DFT results

r2SCAN+rVV10 run on trigonal CsLuTe2 (space group P-3m1) finished: cell volume per atom = 38 Å³/atom
r2SCAN+rVV10 run on orthorhombic LiRaPt2Al2 (space group Cmmm) finished: cell volume per atom = 21 Å³/atom
r2SCAN run on tetragonal uranium tetraaluminide (UAl4) (space group I4/mmm), spin polarisation off finished: cell volume per atom = 19 Å³/atom
r2SCAN run on cubic ScV2Al20 (space group Fd-3m) finished: cell volume per atom = 16 Å³/atom; vs lab value: volume 16.56 Å³/atom (diffraction)
r2SCAN+rVV10 run on NaAlTe2 (space group I-42d) finished: cell volume per atom = 33 Å³/atom
r2SCAN+rVV10 run on rhombohedral BaBe2O3 (space group R-3m) finished: cell volume per atom = 13 Å³/atom
r2SCAN run on orthorhombic Pb6O(BO3)3Br (space group Pbcm) finished: cell volume per atom = 17 Å³/atom
PBE run on tetragonal Nb4VSn2Si (space group I4/mcm) finished: cell volume per atom = 18 Å³/atom
r2SCAN+rVV10 run on Yb2Th8Co5Ni3 (space group Pmm2) finished: cell volume per atom = 22 Å³/atom
r2SCAN run on cubic LaPt3S4 (space group Pm-3n) finished: cell volume per atom = 19 Å³/atom
r2SCAN run on monoclinic PbTaF7 (space group P21/m) finished: cell volume per atom = 14 Å³/atom
r2SCAN+rVV10 run on tetragonal LiZnSbS4 (space group I-4) finished: cell volume per atom = 23 Å³/atom